First-principles data

Crystal & Symmetry & System & observed & Theory & Remark & Result \\
\hline
Al4CO4 & Cmc21 & - & formation enthalpy = -2303 kJ/mol (powder, 298.15 K, vapour pressure measurements) & PBEsol+D3(BJ) & doubtful: it includes the strain energy of another functional's geometry & energy of formation -2.3 eV/atom \\
Sc$_{7}$V$_{2}$Te$_{2}$ & Imm2 & - & - & PET-OMat-S (machine-learned potential) & - & energy of formation -0.3 eV/atom \\
Sc$_{4}$VP$_{5}$ & Immm & - & - & SevenNet-l3i5 (machine-learned potential) & without LO-TO splitting & top optical phonon 328 cm-1 \\
TiAgSi$_{2}$ & P4/nmm & - & - & DFT (r2SCAN) & - & bulk modulus 128 GPa \\
NiPdAu7 & P-31m & - & - & EAM (force field) & - & elastic constant C44 29.07 GPa; Poisson's ratio (Hill average) 0.408; longitudinal speed of sound in a polycrystal 3.476 km/s; transverse speed of sound in a polycrystal 1.368 km/s; elastic Debye temperature 182.7 K \\
L21 MnCo$_{2}$Al & - & (001)-plane biaxial strain: -1.5% & unstrained MnCo2Al (Fm-3m): saturation moment per atom = 0.99 μB (polycrystal, 5 K, SQUID magnetometry) & DFT-LDA & - & net moment 1.0 μB/atom \\
Mo$_{4}$WAl & C2/m & (001)-plane biaxial strain: +2% & - & DFT (r2SCAN) & - & longest distance from Mo to its first shell of neighbours 3.265 Å; strain normal to the (001) plane -1.632 % \\
NbW3Mo & Fmm2 & +2% uniaxial strain along [010] & - & MACE-MPA-0 (machine-learned potential) & - & energy relative to the unstrained cell 6.266 meV/atom; uniaxial stress, positive in tension 6.108 GPa \\
CoNi$_{7}$ & Fm$\bar{3}$m & (001)-plane biaxial strain: -1.5% & - & AM05 & - & density of states within about 0.2 eV of the Fermi level 1.548 states/eV per atom; spin polarisation near the Fermi level -79.78 %; largest spin moment on one atom 1.613 μB \\
SnH$_{3}$Cl & Cmc2$_{1}$ & - & - & HSE06+BSE & - & binding energy of the lowest direct exciton 1.135 eV; energy of the lowest bright exciton 4.942 eV; refractive index at 589 nm with excitons 1.921 \\
TaFe & Pm$\bar{3}$m & parallel spins & - & DFT (r2SCAN) & - & net moment 0.5 μB/atom \\
TaRhAu & I4mm & (001)-plane biaxial strain: -1.2% & - & DFT (r2SCAN) & - & density of states within about 0.2 eV of the Fermi level 0.527 states/eV per atom; mean Fermi velocity 4.027 10⁵ m/s; energy relative to the unstrained cell 5.686 meV/atom; mean in-plane stress, positive in tension -4.622 GPa \\
NiGaSe$_{2}$ & P$\bar{4}$m2 & - & - & mBEEF & - & energy of formation -0.3 eV/atom \\
Cd2MnPN4 & Fmm2 & - & - & DFT (r2SCAN) & - & volume 12 Å³/atom \\
1T-platinum(IV) selenide & - & -1% [11$\bar{2}$0] uniaxial strain & - & rev-vdW-DF2 & - & density of states within about 0.2 eV of the Fermi level 0.277 states/eV per atom; mean Fermi velocity 4.219 10⁵ m/s; energy relative to the unstrained cell 0.777 meV/atom; uniaxial stress, positive in tension -1.197 GPa \\
LaRhTl$_{4}$Si$_{2}$ & P4/mmm & - & - & vdW-DF3-opt1 & - & energy of formation 0.0 eV/atom \\
BeCd2Se2Te & P3m1 & on the lattice of BeZn2Se2Te & - & DFT (r2SCAN) & - & mean electron mass 0.16 m_e \\
Ca$_{2}$ScBiO$_{6}$ & Fm$\bar{3}$m & - & - & MACE-MPA-0 (machine-learned potential) & - & energy of formation -2.4 eV/atom \\
LiY2Cu2 & P4/mbm & at 8 GPa & - & PET-MAD-S 1.6 (machine-learned potential) & - & volume 19 Å³/atom \\
CrRh$_{2}$Pb & I4/mmm & - & - & MS0 & - & net moment 0.0 μB/atom \\
Mg2C3 & Pnnm & - & - & hybrid DFT (HSE06) & - & longest distance from Mg to its first shell of neighbours 2.463 Å \\
ZrMoS$_{2}$Te$_{2}$ & P3m1 & - & - & rev-vdW-DF2 & - & energy of formation -0.8 eV/atom \\
caesium silver indium chloride double perovskite & Fm$\bar{3}$m & - & - & GLLB-SC & - & calculated smallest direct gap 2.295 eV \\
C$_{12}$F$_{8}$N$_{4}$O$_{2}$ & C2/m & - & - & DFT (PBEsol) & doubtful & hole mass (harmonic mean over directions) 4.165 m_e \\